First-principles data

At the DFT-r2SCAN level, K4Cu2AsSb [No. 38] (under uniaxial strain of -2% in the [100] direction) shows a volume of 30 Å³ per atom.
In the lab, C10H10O4S2 (P-1) at ambient pressure shows a volume of 10.29 Å³/atom (296 K, diffraction). At the rVV10 level, C10H10O4S2 [No. 2] (P = 2 GPa) shows a volume of 9 Å³ per atom.
At the DFT-r2SCAN level, NbP2 [C2/m] (+2% biaxial strain in the (001) plane) shows a volume of 16 Å³ per atom.
At the EAM (force field) level, AuCu4Ni2 [No. 2] shows a volume of 12 Å³ per atom.
At the DFT-r2SCAN level, CaPb2Hf3O9 [Cmmm] (at 1.5 GPa) shows a volume of 14 Å³ per atom.
According to DFT-PBEsol, Ti2Cu3Ag3 [No. 25] has a volume of 15 Å³ per atom.
At the HISS level, Au3Bi [No. 59] shows a volume of 21 Å³ per atom.
Measurements on ZrRh (Pm-3m) find a volume of 17.24 Å³/atom (diffraction). According to DFT (LDA), ZrRh [Pm-3m] has a volume of 17 Å³ per atom.
At the HSE06+D3 level, Te2Se [No. 186] (under uniaxial strain of +3% in the [0001] direction) shows a volume of 31 Å³ per atom.
At the DFT-r2SCAN level, Zr3Ni4Ge4 [No. 71] ((001) biaxial strain, ε = -2.4%) shows a volume of 14 Å³ per atom.
As measured, MoB2 (P6/mmm) has a volume of 8.27 Å³/atom (diffraction). According to DFT (LDA), alpha-MoB2 [P6/mmm] has a volume of 8 Å³ per atom.
According to DFT-PBEsol, Zr2Ir2InAl [No. 187] has a volume of 17 Å³ per atom.